* BaCaSb2Zn (space group Cmc21, orthorhombic): hybrid DFT (HSE06) computed Eg 0.58 eV
* CuGaHf2 (space group Amm2, orthorhombic): DFT (r2SCAN) computed Eg 0.00 eV
* B3V2 (space group Cmcm, orthorhombic), ε_[100] = +1%, uniaxial: hybrid DFT (HSE06) computed Eg 0.00 eV
* Ga4In2PSb5 (space group P3m1, trigonal), biaxial ε∥ = +2.4%, (11-20) plane: DFT (r2SCAN) computed Eg 0.00 eV
* W3ZnCd2Al6 (space group Fmmm): hybrid DFT (HSE06) computed Eg 0.00 eV
* BiISr2 (space group R-3m, rhombohedral), using the Ca2BiI cell parameters: SCAN0 computed Eg 1.93 eV
* CaPZn (space group C2/m, monoclinic), ε_[010] = +2%, uniaxial: evGW0@r2SCAN computed Eg 1.23 eV
* Ir3Mg (space group Imm2, orthorhombic), 6 GPa: PBEsol+SOC computed Eg 0.00 eV
* half-Heusler IrSbZr: DFT-PBEsol computed Eg 1.41 eV [experiment: optical gap = 1.9 eV (diffuse reflectance)]
* HfN4Nb2Ta (space group Pmm2, orthorhombic): HSEsol+SOC computed Eg 0.00 eV
* Ge2La2Se (space group R-3m, rhombohedral): DFT (r2SCAN) computed Eg 0.00 eV
* Al4N3P (space group P-43m, cubic), 12 GPa: hybrid DFT (HSE06) computed Eg 0.47 eV
* Bi6Ca3HfZr2 (space group C2/m, monoclinic): OFR2 computed Eg 0.00 eV
* Mg2Si (space group Fm-3m, cubic), (111) plane strained biaxially by +2%, remaining dimensions unchanged: hybrid DFT (HSE06) computed Eg 0.54 eV [experiment: unstrained Mg2Si (Fm-3m): band gap = 0.77 eV (extrapolated to 0 K)]
* HfN4Nb2V (space group P3m1, trigonal): HSE12+SOC computed Eg 0.00 eV
* C54 Al2Ru, 2 GPa: DFT (LDA) (remark: doubtful: the gap is so narrow that the bands may be crossed or inverted) computed Eg 0.07 eV [experiment: Al2Ru (Fddd) at ambient pressure: band gap = 0.3 eV (polycrystal, 95% dense, Arrhenius fit of resistivity above 500 K)]
* Mg3ZnSe3Te (space group Pm), on the lattice of Cd3ZnSe3Te: evGW0@r2SCAN computed Eg 3.30 eV
* Al4AsInP4 (space group R3m, rhombohedral): SCAN computed Eg 1.53 eV
* alpha-SSn (space group Pnma, orthorhombic), 4 GPa: hybrid DFT (HSE06) computed Eg 0.84 eV [experiment: SSn (orthorhombic layered, Pnma) at ambient pressure: band gap = 1.15 eV (80 K, optical absorption)]
* FeGa2Te4 (space group P-42m): HISS (remark: not the ground state) computed Eg 1.30 eV
* STe5Zn6 (space group Cm, monoclinic), (001) plane strained biaxially by +2%, remaining dimensions unchanged: TASK computed Eg 1.66 eV
* Ba2PbSe4Sr (space group P2/m, monoclinic): SCAN computed Eg 2.50 eV
* Al4AsS3 (space group I4/mmm, tetragonal): HSEsol computed Eg 0.00 eV
* Fe3Hf2Ru3Si3Ti (space group Imm2, orthorhombic): B1WC computed Eg 1.39 eV
* Cu2MgSe4Si (space group I-42m, tetragonal): hybrid DFT (HSE06) computed Eg 2.02 eV
* BaCo2O6 (space group P-31m, trigonal): hybrid DFT (HSE06) (remark: doubtful) computed Eg 0.37 eV
* post-perovskite MgGeO3 (space group Cmcm), -1% biaxial strain in the (100) plane: hybrid DFT (HSE06) computed Eg 4.86 eV [experiment: unstrained MgGeO3 (Pbca): optical gap = 5.68 eV (polycrystal, 295 K, diffuse reflectance)]
* HRbSn (space group P21/m, monoclinic), using the KSnH cell parameters: HSE12 computed Eg 1.22 eV
* MgZn2Se2Te (space group P3m1): DFT (r2SCAN) computed Eg 1.00 eV
* Ag5AuTi2 (space group Cmmm, orthorhombic): DFT (r2SCAN) computed Eg 0.00 eV
* AlB4N3P2 (space group Imm2): GFN1-xTB (tight binding) computed Eg 2.16 eV
* Cd3PbS4 (space group Cm, monoclinic), (100) plane strained biaxially by +3%, remaining dimensions unchanged: DFT (r2SCAN) computed Eg 1.45 eV